demicheleite-(Cl) (BiSCl) (Pnma), +4.5% uniaxial strain along [001], other dimensions held by HSE06@PBE → theoretical E<sub>g</sub>^dir 2.661 eV [observed: unstrained BiSCl (Pnma): band gap = 1.89 eV (experimental value quoted from Springer Materials)]
pyrophanite (MnTiO<sub>3</sub>) by HSE → theoretical E<sub>g</sub>^dir 3.459 eV, maximum local spin moment 4.533 μB [observed: ordered moment = 4.6 μB (for Mn, neutron diffraction)]
Na6AsPS4Se4 (P1), +0.5% biaxial strain in the (001) plane by GGA-PBEsol → theoretical E<sub>g</sub>^dir 0.998 eV
ordered Hf<sub>0.5</sub>Ti<sub>0.5</sub>O<sub>2</sub> (P2<sub>1</sub>2<sub>1</sub>2), -1% biaxial strain in the (001) plane by GGA-PBE → theoretical E<sub>g</sub>^dir 2.659 eV
2H-ZnSe by GW (G₀W₀@PBE) → theoretical E<sub>g</sub>^dir 2.415 eV [observed: band gap = 2.8 eV (wurtzite, 0 K, direct)]
beta-ZrMo<sub>2</sub>O<sub>8</sub>, +3% biaxial strain in the (010) plane by HSE06@PBE → theoretical E<sub>g</sub>^dir 4.605 eV
In1 O4 P1 (P3<sub>1</sub>21) by WC → theoretical E<sub>g</sub>^dir 3.180 eV
C3 Ge1 O8 (C2), +4.5% biaxial strain in the (001) plane by GGA-PBEsol → theoretical E<sub>g</sub>^dir 3.904 eV
CdHgCa2S4 (P3m1) by GGA-PBE → theoretical E<sub>g</sub>^dir 0.883 eV
Ag6 I2 S1 Te1 (C2) by r²SCAN → theoretical E<sub>g</sub>^dir 0.940 eV
O6 Pb1 Sr2 Zr1 (Fm-3m) by GGA-PBEsol → theoretical E<sub>g</sub>^dir 2.862 eV
O2 Ti1 (Fd-3m) by HSE → theoretical E<sub>g</sub>^dir 4.827 eV [observed: O2 Ti1 (anatase, I41/amd): smallest direct gap = 3.5 eV]
In2 La1 O6 Sb1 (P-3m1) by WC → theoretical E<sub>g</sub>^dir 2.239 eV
1T-SnSSe, +3.6% uniaxial strain along [11-20] by GW (G₀W₀@PBE) → theoretical E<sub>g</sub>^dir 1.391 eV
rock-salt NaF (Fm-3m) by HSE → theoretical E<sub>g</sub>^dir 8.682 eV [observed: band gap = 11.5 eV (approximate)]
cubic Cs<sub>2</sub>SnBr<sub>6</sub> by HSE → theoretical E<sub>g</sub>^dir 2.372 eV